Computed values

compound  symmetry  system  theory  remark  result  experiment
antiperovskite MgCo3C  Pm-3m  -  PBE  -  calculated band gap 0.00 eV  -
AlB7N8  Cmm2  -  PBE+D3(BJ)  -  lattice constant a 5.187 Å; lattice constant b 12.94 Å; lattice constant c 4.479 Å; density 2.372 g/cm³; mean distance to the nearest neighbour 1.471 Å; shortest distance from N to its first shell of neighbours 1.391 Å  -
ordered Ga0.5Al0.5N  C2/m  -  r²SCAN  -  formation energy -0.79 eV per atom  -
FeCoNi2B4  Pm  -  PBEsol  doubtful: it includes the strain energy of another functional's geometry  formation energy -0.39 eV per atom  -
MoTiLi2O6  R3  -  PET-OMAD-S (machine-learned potential)  -  volume 9.9 Å³ per atom  -
mixed-valence perovskite AuCsI3  -  +2.4% biaxial strain in the (100) plane  MACE-MPA-0+D3(BJ) (machine-learned potential)  -  energy relative to the unstrained cell 3.094 meV/atom; mean in-plane stress, positive in tension 0.474 GPa  -
B3 AlSb  -  -  PBEsol  -  static dielectric constant 13.3  static permittivity 11 (300 K)
BiFeSrBaSe6  F-43m  -  r²SCAN  -  magnetic moment 0.42 μB per atom  -
TaW2Mo  P2/m  +0.75% biaxial strain in the (001) plane  RPBE  -  density of states within about 0.2 eV of the Fermi level 0.384 states/eV per atom; mean Fermi velocity 7.508 10⁵ m/s  -
ordered AlP0.8As0.2  I-4  -3% biaxial strain in the (001) plane  PBEsol  -  volume 20.3 Å³ per atom  -
HfCrC2  R-3m  -  r²SCAN  -  volume 10.7 Å³ per atom  -
B2Te3  R-3c  -  r²SCAN+rVV10  -  volume 27.3 Å³ per atom  -
hexagonal diamond Sn  P6_3/mmc  -  LDA  -  density of states at the Fermi level 0.023 states/eV per atom  -
ordered GaP0.5Sb0.5  P-4m2  +1.5% biaxial strain in the (001) plane  LAK  -  energy relative to the unstrained cell 3.198 meV/atom; mean in-plane stress, positive in tension 1.669 GPa  -
hcp Cd  -  -  PBE+D3(BJ)  -  volume 21.5 Å³ per atom  volume 21.59 Å³/atom (diffraction)
In2PCl  R-3m  -  PBEsol  -  volume 24.1 Å³ per atom  -
ordered Si0.5Ge0.5  R3m  -  MACE-MPA-0 (machine-learned potential)  -  volume 21.7 Å³ per atom  -
CuRu  Pm-3m  -  LDA  doubtful  bulk modulus 270 GPa  -
GeSi3  Pm  -4.5% biaxial strain in the (001) plane, other dimensions held  Tersoff (force field)  -  energy relative to the unstrained cell 65.91 meV/atom; mean in-plane stress, positive in tension -12.44 GPa  -
B3SbN2As2  P3m1  on the lattice of B3AlN2As2  LDA  -  density of states within about 0.2 eV of the Fermi level 0.188 states/eV per atom  -
TaYO4  P-4m2  -  PBEsol  -  formation energy -3.18 eV per atom  TaYO4 (M' monoclinic, P2/c): formation enthalpy -2067 kJ/mol (powder, 298 K, oxide melt solution calorimetry with literature oxide enthalpies)
Zn3Pb3S5Te  P3m1  -  r²SCAN  -  formation energy -0.57 eV per atom  -
cubic TiC  -  -  optB86b-vdW  without LO-TO splitting  highest zone-center phonon 528 cm⁻¹  -
ordered Zr0.5Ti0.5VO4  C222  -1.5% uniaxial strain along [100], other dimensions held  PBEsol  -  calculated band gap 0.00 eV  -
ordered Cd0.5Hg0.5Se0.5Te0.5  P3m1  -3% biaxial strain in the (0001) plane, other dimensions held  PBE+SOC  -  energy relative to the unstrained cell 17.49 meV/atom; mean in-plane stress, positive in tension -2.994 GPa  -
ordered SrZr0.5Hf0.5O3  P4/mmm  at 16 GPa  r²SCAN  -  change in volume -7.522 %  -
ordered CrSe0.5Te0.5  P4mm  -  LDA  -  volume 19.2 Å³ per atom  -
Mn2SiO4  Fd-3m  -  WC  not the ground state; doubtful  density of states within about 0.4 eV of the Fermi level 0.267 states/eV per atom; spin polarisation near the Fermi level 47.92 %  -
MoTi  Cmmm  +1% uniaxial strain along [010], other dimensions held  SCAN  -  density of states within about 0.2 eV of the Fermi level 1.145 states/eV per atom; mean Fermi velocity 4.466 10⁵ m/s  -
PdZrSe4  P2/m  on the lattice of ZrPdTe4  rev-vdW-DF2  doubtful  density of states within about 0.2 eV of the Fermi level 0.281 states/eV per atom  -
Co2FeBe  P4/mmm  -  PET-OMat-S (machine-learned potential)  -  formation energy -0.14 eV per atom  -
MoNbS4  -  nanosheet  PBEsol  -  formation energy -1.04 eV per atom  -